Computed values

With r2SCAN meta-GGA, we obtain for Ca2Pd (I4/mcm) a density of electronic states g(E) within roughly 0.2 eV on either side of the Fermi level of 0.543 states/eV per atom, an intraband plasma frequency ωp (isotropic average) of 3.485 eV, a Drude plasma frequency for light polarized in the basal plane of 3.144 eV, an unscreened plasma frequency along c of 4.082 eV, an orientation-averaged ρλ product of 21.13 10⁻¹⁶ Ω m² and a basal-plane resistivity scaling figure of merit (ρ0λ) of 24.88 10⁻¹⁶ Ω m².
With r2SCAN meta-GGA, we obtain for TiRh2Al3 (P4/mmm) (-0.75% biaxial strain in the (001) plane) a cell volume per atom of 14 Å3/atom.
With GW (G0W0 from r2SCAN), we obtain for spinel MgSc2Se4 a computed smallest direct gap of 2.588 eV. In experiments on it, the band gap is 2.3 eV (powder, optical absorption).
Calculations on LiTl4Br3I2 (C2/m) with r2SCAN meta-GGA yield an average of the 6 shortest interatomic distances from the Li site of 3.142 Å.
With AM05, we obtain for BaSe3 (P-421m) a cell volume per atom of 28 Å3/atom. Experiment gives it a volume of 28.15 Å³/atom (diffraction).
Calculations on ordered AgIn0.5Ga0.5 (P4/mmm) with HSE06 hybrid DFT yield a cell volume per atom of 19 Å3/atom.
With DFT-LDA, we obtain for ordered MgSi0.5Ge0.5Sb2 (I-4) a bulk modulus B of 48 GPa.
Calculations on BaYNi2Si2 (P4mm) with rev-vdW-DF2 yield a cell volume per atom of 21 Å3/atom.
Calculations on SrSnF6 (P312) (+1.8% shear strain between [11-20] and [1-100]) with r2SCAN meta-GGA yield a low-frequency dielectric constant of 6.
With HSE06 hybrid DFT, we obtain for PbSiGe6 (I-4) (remark: doubtful) a computed band gap Eg of 0.2 eV.
Calculations on zinc-blende CdS (F-43m) (+0.5% biaxial strain in the (110) plane) with r2SCAN meta-GGA yield a computed smallest direct gap of 1.494 eV. In experiments on unstrained CdS (zincblende, F-43m), the band gap is 2.53 eV (300 K, direct).
With DD-RSH-CAM, we obtain for LiBeN (P2_1/c) a computed smallest direct gap of 5.132 eV.